At the r2SCAN+D3(BJ)-ATM level, trigonal ZnMgO$_{2}$ (P3m1) shows a calculated band-gap energy of 2.33 eV. When Mg0.5Zn0.5O (alloy) is measured, the band gap is 4.5 eV (film, metastable solid solution).
At the r2SCAN level, orthorhombic SnHf$_{2}$GeO$_{8}$ (Immm) shows a calculated band-gap energy of 2.46 eV.
At the GLLB-SC level, monoclinic RuOs$_{3}$P$_{8}$ (C2/m) shows a calculated band-gap energy of 1.14 eV.
At the HSEsol level, a sheet of SnO (Pmn21) (2 layers) shows a calculated band-gap energy of 2.88 eV. In experiments on SnO (P4/nmm), the optical gap is 4.2 eV (nanostructure, 1 layer, electron energy-loss onset).
According to PBEsol, a sheet of monoclinic ReMoW$_{2}$S$_{8}$ (Pm) (number of layers: 2) has a calculated band-gap energy of 0.00 eV.
According to PBE, the (100) surface of Co2NiSi6 (Immm) (5.7 Å film) has a calculated band-gap energy of 0.00 eV.
According to HSE06@PBE, monoclinic W$_{3}$S$_{4}$Se$_{2}$ (Cm) has a calculated band-gap energy of 1.33 eV.
At the HSE06@PBE level, a sheet of monoclinic ZnMgCl$_{4}$ (C2/m) (number of layers: 2) shows a calculated band-gap energy of 5.97 eV.